When cubic C4 Cr1 Nb3 (space group Pm-3m) is calculated with AM05, the net magnetic moment is 0.26 μB/atom.
When cubic Nb3 W1 (space group Fm-3m) is calculated with DFT (LDA), the theoretical band gap is 0.00 eV.
When rhombohedral Al1 As2 In6 P5 (space group R3m) is calculated with HSE12, the theoretical smallest direct gap is 1.430 eV.
When CdPbGeO4 (space group Pmc21) is calculated with r²SCAN+rVV10, the volume is 13.7 Å³/atom.
We ran DFT-r2SCAN on BaMg2AgAu (space group I4mm) and found that its volume is 25.9 Å³/atom.
We ran DFT-PBEsol on orthorhombic Mg1 Se2 Te1 Zn2 (space group Imm2) and found that its lowest optical phonon at the zone centre (negative if imaginary) is 51.46 cm⁻¹.
In the lab, NbSe2 (P-6m2) shows a volume of 22.24 Å³/atom (diffraction). We ran HSE06+D3(BJ) on 1T-NbSe2 and found that its volume is 19.9 Å³/atom.
We ran DFT-r2SCAN on orthorhombic Cr1 Nb3 V2 (space group Cmmm) (biaxial ε∥ = +1.2%, (001) plane) and found that its lowest optical phonon at the zone centre (negative if imaginary) is 116.3 cm⁻¹.
We ran DFT (LDA) on hexagonal Ba1 In5 (space group P6/mmm) and found that its formation energy is -0.32 eV/atom.
When trigonal Pb2 S2 Sn1 Te1 (space group P3m1) is calculated with r²SCAN+SOC, the volume is 28.4 Å³/atom.
We ran SevenNet-l3i5 (machine-learned potential) on tetragonal Fe1 Mg1 Pt2 (space group P4/mmm) (biaxial ε∥ = +1%, (001) plane) (remark: doubtful: it relaxed to a cell whose proportions differ from the given one's by over 8%) and found that its lowest optical phonon at the zone centre (negative if imaginary) is 67.72 cm⁻¹.
We ran DFT-HSE06 on SrMg5Te6 (space group C2/m) and found that its volume is 28.0 Å³/atom.
We ran DFT-PBEsol on rhombohedral Ge1 Si9 (space group R3m) (remark: without LO-TO splitting) and found that its highest zone-center phonon frequency is 502 cm-1.
When tetragonal Ge1 Ni1 Pd1 (space group P4/nmm) is calculated with PET-OMat-S (machine-learned potential), the volume is 13.8 Å³/atom.
We ran HSE12s on cubic Al1 O4 V1 (space group F-43m) (6 GPa) and found that its theoretical band gap is 5.50 eV.
We ran DFT-r2SCAN on Si4GeC3 (space group P-43m) (-1.6% biaxial strain in the (001) plane) and found that its lowest optical phonon at the zone centre (negative if imaginary) is 214.5 cm⁻¹.
We ran DFT-HSE06 on PdO2F (space group C2221) and found that its density of states within about 0.2 eV of the Fermi level is 0.416 states/eV per atom.
When rhombohedral Al4 As4 Hg1 Se1 (space group R3m) is calculated with DFT-PBEsol, the theoretical band gap is 1.01 eV.
Experiment gives Ag2CdSnS4 (phase not stated) a formation enthalpy of -383.3 kJ/mol (298 K). We ran DFT-HSE06 on Ag2CdSnS4 (space group I-42m) and found that its formation energy is -0.46 eV/atom.
When tetragonal As1 F1 La1 Rh1 (space group P4/nmm) is calculated with PET-MAD-S 1.6 (machine-learned potential), the lowest optical phonon at the zone centre (negative if imaginary) is 80.26 cm⁻¹.
We ran r²SCAN+rVV10 on monoclinic Cl6 Ge2 Sr1 (space group C2/m) and found that its mean distance from Cl to its 3 nearest neighbours is 2.791 Å.
We ran rVV10 on monoclinic Cl1 Ga1 (space group C2/m) ([100]–[010] shear strain: +2.4%) (remark: doubtful: it relaxed to a cell whose proportions differ from the given one's by over 8%) and found that its energy relative to the unstrained cell is 0.532 meV/atom and its shear stress is 0.259 GPa.
We ran rev-vdW-DF2+SOC on orthorhombic Mn1 Nb1 Ta1 (space group Imma) and found that its density of states within about 0.2 eV of the Fermi level is 0.931 states/eV per atom, its largest spin moment on one atom is 1.096 μB and its largest orbital moment on one atom, in size is 0.032 μB.
When C40 VSi2 (space group P6_222) (uniaxially strained by +2.4% along [11-20]) is calculated with DFT-HSE06 (remark: without LO-TO splitting), the highest zone-center phonon frequency is 451 cm-1.